First-principles data

Crystal & Symmetry & Case & Functional & Remark & Result & lab value \\
\hline
LaCr3As3 & P4/nmm & - & r2SCAN+rVV10 & - & density 5.96 g/cm³; energy above competing phases 233 meV/atom; cohesive energy 4.05 eV/atom; states at Fermi level 0.49 per eV per atom & - \\
Ti2W3Pt & P4/mmm & (110) surface & DFT (r2SCAN) & - & work function 4.60 eV & - \\
Al1 Li3 Pt6 & Cmmm & - & DFT (r2SCAN) & - & volume 13.9 Å³ per atom & - \\
Al2O3 & P2/m & - & hybrid DFT (HSE06) & - & calculated least direct gap 6.30 eV & Al2O3 (α, R-3c): band gap = 8.8 eV (direct) \\
vanadium(IV) oxide & Cmcm & - & r2SCAN+U & - & volume 11.9 Å³ per atom & VO2 (P21/c): volume = 9.84 Å³/atom (diffraction) \\
Co2 Nb1 Te6 & P-3m1 & - & r2SCAN+rVV10 & the magnetic order is undecided & net moment 0.00 μB per atom & - \\
CuO & P42/mmc & - & DFT (r2SCAN) & - & energy of formation -0.77 eV per atom & CuO (monoclinic, C2/c): formation enthalpy = -157.3 kJ/mol \\
Al4 Ge3 & Amm2 & - & DFT (r2SCAN) & - & energy of formation 0.02 eV per atom & - \\
β-VO(PO4) & Pnma & - & TASK & - & calculated band gap 2.31 eV & - \\
Mg1 Mn7 & Im-3m & transition: Curie & DFT (r2SCAN) & - & energy of disordered spins above the order 127 meV per spin; share of their size that disordered spins keep 98 %; change of pressure as the spins disorder -0.6 GPa & - \\
Cr1 F7 Re1 & C222_1 & - & r2SCAN+U+rVV10 & - & energy of formation -2.55 eV per atom & - \\
S & C2/c & - & r2SCAN+D4 & - & density 2.05 g/cm³; energy above competing phases 50 meV/atom & S (phase not stated): density = 2 g/cm³ (293 K, roll sulfur) \\